DFT results

Within r2SCAN, Nb3W4Mo (P4/mmm, No. 123) is found to have a mean density of states in a window of roughly ±0.4 eV centred on E_F of 0.519 states/eV per atom. CrMoRu6 (P-6m2, No. 187) (uniaxially strained by +3% along [11-20]) was studied in WC, where its mean density of states in a window of roughly ±0.2 eV centred on E_F equals 1.099 states/eV per atom. Within MACE-MPA-0 (machine-learned potential), Pd5Ni2Si2Ge2 (P3m1, No. 156) is found to have a C11 of 199.8 GPa, a C12 of 136.8 GPa, a C13 of 112.1 GPa, a C33 of 128.2 GPa and a C44 of -39.74 GPa. ZnIn2Se4 (R3m, No. 160) (+3% (0001) biaxial strain) was studied in r2SCAN+D3(BJ), where its average volume per atom equals 27.0 Å³ per atom. When unstrained ZnIn2Se4 (I-4) is measured, the volume is 26.60 Å³/atom (diffraction). Bi3NbO7 (C2221) was studied in DD-RSH-CAM, where its computed smallest direct gap equals 3.564 eV. Within PBEsol, Pd5Hg (C2/m, No. 12) is found to have a lowest optical-branch frequency at the BZ center (negative for an imaginary mode) of 88.81 cm⁻¹. Within PBEsol, PdPtAu7 (P-31m, No. 162) is found to have a heat of formation of -0.02 eV per atom. C6H8O5 (P2/c, No. 13) (P = 2 GPa) was studied in RS-DDH, where its computed band gap E_g equals 5.16 eV. Within MS-B86bl, Lu4ScIn5 (P4/mmm, No. 123) (remark: doubtful: it includes the strain energy of another functional's geometry) is found to have a heat of formation of -0.46 eV per atom. Rb2Au2HfTe4 (C2/m) was studied in r2SCAN, where its average Au-site bond length (6 nearest neighbors) equals 2.856 Å. B11 TiAu (P4/nmm) (-1.5% biaxial strain in the (110) plane) was studied in r2SCAN+rVV10, where its R(589 nm) equals 55.16 %, its n(589 nm) equals 3.700, its k at 589 nm equals 3.304, its n(193 nm) equals 1.403 and its k at 193 nm equals 2.479. LaPt2Zn2 (P4/mmm) was studied in HSE06, where its mean density of states in a window of roughly ±0.2 eV centred on E_F equals 0.374 states/eV per atom. NbMoAs4 (P2/m) was studied in OFR2, where its mean density of states in a window of roughly ±0.4 eV centred on E_F equals 0.362 states/eV per atom. Within r2SCAN, K2Al2S3Te (C2, No. 5) (remark: doubtful) is found to have a harmonic mean of the directional hole effective masses of 3.119 m_e. Within evGW0@r2SCAN, RbYIn2Br6 (R3, No. 146) (same cell size and shape as RbYIn2Cl6) is found to have a computed band gap E_g of 4.87 eV. Within PBEsol, MnPd4Pt (C2/m, No. 12) (+2% (001) biaxial strain) is found to have a longest Pt bond length in the first coordination shell of 2.800 Å and a perpendicular strain ε_⊥ along the (001) normal of -1.613 %. Ga2Se2Te (I41md, No. 109) (-0.75% (001) biaxial strain) was studied in GW (G0W0 from HSE06), where its computed smallest direct gap equals 3.201 eV. MgSn2PbTe4 (P2/m) was studied in PBEsol, where its heat of formation equals -0.42 eV per atom. Ag2SnSe3 (Cmc21, No. 36) (-3% (001) biaxial strain) was studied in HLE17, where its computed band gap E_g equals 0.34 eV. Experimentally, unstrained Ag2SnSe3 (phase not stated) has a band gap of 0.81 eV (293 K, photoelectric measurements). Within HSE06, SrBi2O6 (P-31m, No. 162) is found to have an average volume per atom of 16.0 Å³ per atom. Experiment gives it a volume of 15.77 Å³/atom (diffraction). CoSn8 (P-62m) was studied in HSE06, where its heat of formation equals 0.18 eV per atom. C3BrN (P21/m) (at 8 GPa) was studied in HSE06+D3, where its computed smallest direct gap equals 3.938 eV. Within SevenNet-0 (machine-learned potential), La2PbTiO6 (R3, No. 146) (remark: without LO-TO splitting) is found to have a highest Γ-point phonon frequency of 596 cm⁻¹. Within PET-OMat-S (machine-learned potential), Co4Rh (I4/m, No. 87) (P = 16 GPa) is found to have an average volume per atom of 10.4 Å³ per atom. Within DD-r2SCANH, SiGeS4 (P-3m1) is found to have a computed band gap E_g of 1.52 eV. Nb4V2Mo3 (P-3m1) (+2% biaxial strain in the (0001) plane, other dimensions held) was studied in PBEsol, where its mean density of states in a window of roughly ±0.2 eV centred on E_F equals 1.060 states/eV per atom and its average of the two in-plane principal stresses (tension taken as positive) equals 8.360 GPa. HfAl2F8 (C2/m, No. 12) (-2% (010) biaxial strain) was studied in SevenNet-0 (machine-learned potential), where its average volume per atom equals 13.4 Å³ per atom. Fr3RbK2Bi2 (P3m1, No. 156) was studied in PBEsol, where its heat of formation equals -0.35 eV per atom. BaCaCu8As4 (C2/m, No. 12) (same cell size and shape as BaCaCu8P4) was studied in r2SCAN, where its computed band gap E_g equals 0.00 eV. Within PET-MAD-S 1.6 (machine-learned potential), Zr3TiC2Ga2 (P3m1, No. 156) (same cell size and shape as Zr3TiC2Sn2) is found to have a C44 of 65.74 GPa, a ν_H of 0.162, a longitudinal acoustic velocity (polycrystalline average) of 5.766 km/s, a polycrystalline transverse sound velocity of 3.661 km/s and a Debye temperature (elastic) of 463.1 K. Within PBEsol, Pr2O3 (P-3m1, No. 164) (-3.6% (11-20) biaxial strain) is found to have an average volume per atom of 14.0 Å³ per atom. Experimentally, unstrained Pr2O3 (P321) has a volume of 15.40 Å³/atom (diffraction). Ba3MnO4 (R-3c, No. 167) was studied in HSE06, where its largest single-site spin moment (m_max) equals 2.872 μ_B.